Computed values

r2SCAN predicts that the (201) surface of Y3Zr2N4 in C2/m has a surface energy of 1.6 J/m². PBEsol predicts that YCuOSe in P4/nmm has a bulk modulus of 93 GPa. r2SCAN gives the (210) surface of CrCoGa2 in Fm-3m a work function of 4.4 eV. HSE06 gives NaAlMo2O8 in C2/c a calculated least direct gap of 5.43 eV. In the lab, it shows an optical gap of 4.5 eV (monoclinic, ceramic, diffuse reflectance). HSE06+D3 gives Bi2TeO6 in Cmce a calculated band gap of 3.0 eV. r2SCAN+U predicts that beta-MnO2 in P42/mnm has a largest atomic moment of 2.52 μB, a magnetisation of 0.00 T and a lead of parallel spins over the best other order of -31 meV per magnetic atom. Experimentally, MnO2 (P42/mnm) has an ordered moment of 2.34 μB (rutile, for Mn, neutron scattering). r2SCAN gives CaRuO4 in Pbcn a shear modulus of 22 GPa and a Young's modulus of 61 GPa. HSE06 predicts that ZrTeS in P21/m has a calculated band gap of 0.2 eV. HSE06 gives Zn24TaV15O64 in Cm a calculated band gap of 4.3 eV. r2SCAN+U gives In11RhMo12O48 in Cmmm a density of 6.34 g/cm³ and an energy above competing phases of 8 meV/atom. r2SCAN gives Cs2GeSe3 in C2/m a volume of 39 Å³ per atom. HSE06 gives ZnScGaO4 in Imma a calculated least direct gap of 4.56 eV, a density of 5.20 g/cm³ and an energy above competing phases of 48 meV/atom. r2SCAN gives the Hf2NiAl3 (10-11) surface in R-3m (remark: on the Hf side of (10−11), C next to Al and Hf, O to Hf, at a higher saddle than the lowest, with the bond at 1.98 Å) a transition-state energy for splitting CO in r2SCAN of -1.596 eV. r2SCAN gives the YNi4Ge2 (301) surface in P42/mnm (no spin) a work function of 4.0 eV. r2SCAN+rVV10 gives RbIn4 in I4/mmm an energy of formation of -0.2 eV per atom. r2SCAN predicts that BaAgP in P63/mmc has a shear modulus of 36 GPa and a Young's modulus of 88 GPa. HSE06 predicts that Mg3WN4 in Pmn21 has a calculated least direct gap of 4.99 eV and a calculated band gap with spin-orbit coupling of 4.84 eV. RPBE gives the PtAu2Sn4 (40-1) surface in C2/m a work function of 4.2 eV. r2SCAN gives the Cr5Si (010) surface in Cmmm (no spin) a surface energy of 3.4 J/m². r2SCAN+rVV10 predicts that Ag in Fm-3m (no spin) has a calculated band gap of 0.0 eV. When Ag (Fm-3m) is measured, the band gap is 0 eV (a metal, no gap). HSE06 predicts that SnV4O12 in C2 has a net moment of 0.0 μB per atom. r2SCAN+D3 gives Bi2TeS2 in R3m an exfoliation energy of 21.3 meV/Å². PBEsol predicts that Ti63Bi in Fmm2 has a net moment of 0.0 μB per atom. r2SCAN predicts that a neutral O monovacancy in BiInTeO6 in P-31c has a change of the net moment by a vacancy of 0.00 μB. r2SCAN+rVV10 predicts that the La3Pt4Ga7 (20-1) surface in C2/m has a work function of 3.9 eV. r2SCAN gives Tc3Fe9Co in P1 a shear modulus of 85 GPa and a Young's modulus of 223 GPa. the study of a defect in HSE06 (with r2SCAN's lattice and size correction) predicts that Ge at the As position in DyAsO4 in I41/amd (remark: 4f levels left out) has a defect's acceptor level by HSE06, above the valence-band top of 1.13 eV and a defect's deepest level by HSE06, from the nearer band edge of 1.13 eV. r2SCAN+rVV10 gives the Y3Pd4Al7 (112) surface in C2/m a work function of 4.1 eV. r2SCAN gives Ba2InSbTe5 in Pnma a shear modulus of 15 GPa and a Young's modulus of 40 GPa. r2SCAN+rVV10 predicts that the Cu2CdSnSeS3 (010) surface in Cm has an adsorption energy of whole H2S in the try's functional of -0.93 eV. r2SCAN predicts that NbSi in Pnma has a net moment of 0.0 μB per atom. r2SCAN gives Cs2V4O9 in I-42d a density of 4.08 g/cm³, an energy above competing phases of -15 meV/atom and a cohesive energy of 5.65 eV/atom.